Simulation summary

## ZrMo₅Ge₂ (space group P4̄m2)
DFT-PBEsol results
stiffness matrix element C33: 384.2 GPa
stiffness matrix element C44: 104.3 GPa
VRH Poisson's ratio: 0.280
polycrystalline longitudinal sound velocity: 6.291 km s⁻¹
vt (polycrystal): 3.476 km s⁻¹
θD from the mean sound velocity: 463.3 K

## Ta₄InGeN₂ (space group P6̄m2)
DFT-PBEsol results
stiffness matrix element C33: 318.4 GPa
stiffness matrix element C44: 129.1 GPa
VRH Poisson's ratio: 0.317
polycrystalline longitudinal sound velocity: 4.871 km s⁻¹
vt (polycrystal): 2.522 km s⁻¹
θD from the mean sound velocity: 345.4 K

## CaLa₂Te₃ (space group P3̄m1)
DFT-PBEsol results
stiffness matrix element C33: 70.50 GPa
stiffness matrix element C44: 43.94 GPa
VRH Poisson's ratio: 0.294
polycrystalline longitudinal sound velocity: 3.758 km s⁻¹
vt (polycrystal): 2.030 km s⁻¹
θD from the mean sound velocity: 212.2 K

## TaVN₂ (space group P321)
DFT-PBEsol results
stiffness matrix element C33: 677.4 GPa
stiffness matrix element C44: 185.0 GPa
VRH Poisson's ratio: 0.260
polycrystalline longitudinal sound velocity: 7.261 km s⁻¹
vt (polycrystal): 4.134 km s⁻¹
θD from the mean sound velocity: 630.2 K

## Y₂Ni₂GeSi (space group P6̄m2)
DFT-r2SCAN results
remark: doubtful: it relaxed to a cell whose proportions differ from the given one's by over 8%
stiffness matrix element C33: 112.3 GPa
stiffness matrix element C44: 52.63 GPa
VRH Poisson's ratio: 0.324
polycrystalline longitudinal sound velocity: 5.284 km s⁻¹
vt (polycrystal): 2.695 km s⁻¹
θD from the mean sound velocity: 340.3 K

## HfZrZn (space group P6₃/mmc)
DFT-PBEsol results
stiffness matrix element C33: 180.4 GPa
stiffness matrix element C44: 50.64 GPa
directionally averaged bare plasma frequency: 3.801 eV
Drude ħω_p (ab-plane component): 3.547 eV
unscreened plasma frequency along c: 4.265 eV
⟨ρλ⟩ (orientational average): 11.18 10⁻¹⁶ Ω m²

## MoPd₃ (space group P6₃/mmc)
DFT-HSE06 results
stiffness matrix element C33: 394.9 GPa
stiffness matrix element C44: 68.46 GPa
VRH Poisson's ratio: 0.336
polycrystalline longitudinal sound velocity: 5.399 km s⁻¹
vt (polycrystal): 2.682 km s⁻¹
θD from the mean sound velocity: 365.8 K

## Sc₄Ir₂Cu (space group R3̄m)
DFT-PBEsol results
stiffness matrix element C33: 176.2 GPa
stiffness matrix element C44: 51.10 GPa
VRH Poisson's ratio: 0.342
polycrystalline longitudinal sound velocity: 4.707 km s⁻¹
vt (polycrystal): 2.306 km s⁻¹
θD from the mean sound velocity: 293.1 K

## ScPd₂In₂ (space group P3̄m1)
DFT-PBEsol results
stiffness matrix element C33: 240.2 GPa
stiffness matrix element C44: 38.77 GPa
directionally averaged bare plasma frequency: 4.656 eV
Drude ħω_p (ab-plane component): 4.085 eV
unscreened plasma frequency along c: 5.628 eV
⟨ρλ⟩ (orientational average): 16.53 10⁻¹⁶ Ω m²

## Ba₄As₂BrI (space group R3̄m)
DFT-PBEsol results
stiffness matrix element C33: 36.31 GPa
stiffness matrix element C44: 17.74 GPa
VRH Poisson's ratio: 0.267
polycrystalline longitudinal sound velocity: 3.121 km s⁻¹
vt (polycrystal): 1.760 km s⁻¹
θD from the mean sound velocity: 172.5 K

## SrAg₂GaGe (space group I4mm)
DFT-HSE06 results
stiffness matrix element C33: 97.97 GPa
stiffness matrix element C44: 32.81 GPa
VRH Poisson's ratio: 0.291
polycrystalline longitudinal sound velocity: 3.839 km s⁻¹
vt (polycrystal): 2.083 km s⁻¹
θD from the mean sound velocity: 247.0 K

## SrIr2As2 (space group I4/mmm)
rev-vdW-DF2 results
stiffness matrix element C33: 107.2 GPa
stiffness matrix element C44: 0.84 GPa
VRH Poisson's ratio: 0.409

## TaSiP (space group P4/nmm)
DFT-PBEsol results
stiffness matrix element C33: 432.9 GPa
stiffness matrix element C44: 79.84 GPa
VRH Poisson's ratio: 0.254
polycrystalline longitudinal sound velocity: 6.151 km s⁻¹
vt (polycrystal): 3.533 km s⁻¹
θD from the mean sound velocity: 475.7 K

## NaMgAsO4 (space group I-4)
DFT-PBEsol results
stiffness matrix element C33: 51.97 GPa
stiffness matrix element C44: 20.20 GPa
VRH Poisson's ratio: 0.324
polycrystalline longitudinal sound velocity: 4.900 km s⁻¹
vt (polycrystal): 2.500 km s⁻¹
θD from the mean sound velocity: 336.1 K

## Cs₂Ba₂BiSb (space group P4̄m2)
PBE0 results
stiffness matrix element C33: 29.80 GPa
stiffness matrix element C44: 4.32 GPa
VRH Poisson's ratio: 0.341
polycrystalline longitudinal sound velocity: 2.353 km s⁻¹
vt (polycrystal): 1.156 km s⁻¹
θD from the mean sound velocity: 102.4 K

## MgGeAs₂ (magnesium germanium arsenide) (space group I4̄2d)
DFT-PBEsol results
stiffness matrix element C33: 67.44 GPa
stiffness matrix element C44: 36.26 GPa
VRH Poisson's ratio: 0.310
polycrystalline longitudinal sound velocity: 4.661 km s⁻¹
vt (polycrystal): 2.445 km s⁻¹
θD from the mean sound velocity: 279.7 K

## LuTa2Ru3 (space group P4/mmm)
DFT-PBEsol results
stiffness matrix element C33: 254.4 GPa
stiffness matrix element C44: 82.43 GPa
directionally averaged bare plasma frequency: 3.911 eV
Drude ħω_p (ab-plane component): 4.321 eV
unscreened plasma frequency along c: 2.922 eV
⟨ρλ⟩ (orientational average): 13.13 10⁻¹⁶ Ω m²

## BaMoBiO₆ (space group P312)
DFT-PBEsol results
stiffness matrix element C33: 69.96 GPa
stiffness matrix element C44: 22.82 GPa
VRH Poisson's ratio: 0.354
polycrystalline longitudinal sound velocity: 4.175 km s⁻¹
vt (polycrystal): 1.987 km s⁻¹
θD from the mean sound velocity: 261.9 K

## B8 barium oxide
DFT-r2SCAN results
stiffness matrix element C33: 171.7 GPa
stiffness matrix element C44: 24.11 GPa
VRH Poisson's ratio: 0.324
polycrystalline longitudinal sound velocity: 4.303 km s⁻¹
vt (polycrystal): 2.195 km s⁻¹
θD from the mean sound velocity: 267.5 K
measured: BaO (Fm-3m): Poisson's ratio = 0.297 (isotropic average of measured elastic constants); BaO (rock salt, Fm-3m): longitudinal speed of sound = 4.523 km/s (298 K, adiabatic, Hill average of single-crystal constants, ultrasonic pulse), transverse speed of sound = 2.473 km/s (280 K, adiabatic, Hill average of single-crystal constants, ultrasonic pulse), Debye temperature = 291.6 K (298 K, from elastic constants, Hill average of single-crystal constants)

## MgNiP (space group P4/nmm)
DFT-PBEsol results
stiffness matrix element C33: 200.6 GPa
stiffness matrix element C44: 65.61 GPa
directionally averaged bare plasma frequency: 4.283 eV
Drude ħω_p (ab-plane component): 4.454 eV
unscreened plasma frequency along c: 3.919 eV
⟨ρλ⟩ (orientational average): 12.47 10⁻¹⁶ Ω m²

## TiNb2CN2 (space group I4/mmm)
DFT-PBEsol results
stiffness matrix element C33: 499.2 GPa
stiffness matrix element C44: 127.8 GPa
VRH Poisson's ratio: 0.261
polycrystalline longitudinal sound velocity: 8.431 km s⁻¹
vt (polycrystal): 4.795 km s⁻¹
θD from the mean sound velocity: 727.7 K

## KCdP (space group P4/nmm)
DFT-PBEsol results
stiffness matrix element C33: 48.36 GPa
stiffness matrix element C44: 14.91 GPa
VRH Poisson's ratio: 0.254
polycrystalline longitudinal sound velocity: 3.834 km s⁻¹
vt (polycrystal): 2.203 km s⁻¹
θD from the mean sound velocity: 249.0 K

## HfSn₃S₆Te₂ (space group P3m1)
rVV10 results
stiffness matrix element C33: 36.42 GPa
stiffness matrix element C44: 9.11 GPa
VRH Poisson's ratio: 0.295

## Na₂ZnO₂ (space group I4/mmm)
DFT-PBEsol results
stiffness matrix element C33: 171.3 GPa
stiffness matrix element C44: 11.42 GPa
VRH Poisson's ratio: 0.296
polycrystalline longitudinal sound velocity: 4.849 km s⁻¹
vt (polycrystal): 2.608 km s⁻¹
θD from the mean sound velocity: 357.1 K

## ReAlB₄ (space group P6/mmm)
DFT-HSE06 results
stiffness matrix element C33: 528.9 GPa
stiffness matrix element C44: 45.55 GPa
VRH Poisson's ratio: 0.306

## Mg₃Sc₃Rh₂ (space group P6̄2m)
DFT-PBEsol results
stiffness matrix element C33: 128.0 GPa
stiffness matrix element C44: 31.15 GPa
VRH Poisson's ratio: 0.339
polycrystalline longitudinal sound velocity: 5.254 km s⁻¹
vt (polycrystal): 2.592 km s⁻¹
θD from the mean sound velocity: 322.9 K

## AlB₂ (aluminum diboride) (space group P6/mmm)
DFT-r2SCAN results
stiffness matrix element C33: 417.6 GPa
stiffness matrix element C44: 46.91 GPa
highest phonon frequency at q = 0 for the cell used in the calculation: 999.9 cm-1
VRH Poisson's ratio: 0.227

## Zr₂Sn (space group I4/mcm)
DFT (LDA) results
stiffness matrix element C33: 220.0 GPa
stiffness matrix element C44: 98.41 GPa
VRH Poisson's ratio: 0.246
polycrystalline longitudinal sound velocity: 5.256 km s⁻¹
vt (polycrystal): 3.051 km s⁻¹
θD from the mean sound velocity: 362.0 K

## Ti3Ni2Ag3 (space group P-62m)
DFT-PBEsol results
stiffness matrix element C33: 166.1 GPa
stiffness matrix element C44: 48.70 GPa
VRH Poisson's ratio: 0.348
polycrystalline longitudinal sound velocity: 5.072 km s⁻¹
vt (polycrystal): 2.447 km s⁻¹
θD from the mean sound velocity: 332.9 K

## Y2ZnAlC (space group P4/mmm)
DFT-PBEsol results
stiffness matrix element C33: 200.9 GPa
stiffness matrix element C44: 67.31 GPa
VRH Poisson's ratio: 0.220
polycrystalline longitudinal sound velocity: 6.032 km s⁻¹
vt (polycrystal): 3.612 km s⁻¹
θD from the mean sound velocity: 447.1 K

## Sn₂NbTe₂ (space group I4/mmm)
r²SCAN+D3(BJ) results
stiffness matrix element C33: 59.65 GPa
stiffness matrix element C44: 15.21 GPa
VRH Poisson's ratio: 0.254

## Sr2NiAuP2 (space group P-6m2)
DFT-PBEsol results
stiffness matrix element C33: 104.3 GPa
stiffness matrix element C44: 36.66 GPa
VRH Poisson's ratio: 0.282
polycrystalline longitudinal sound velocity: 4.527 km s⁻¹
vt (polycrystal): 2.496 km s⁻¹
θD from the mean sound velocity: 299.9 K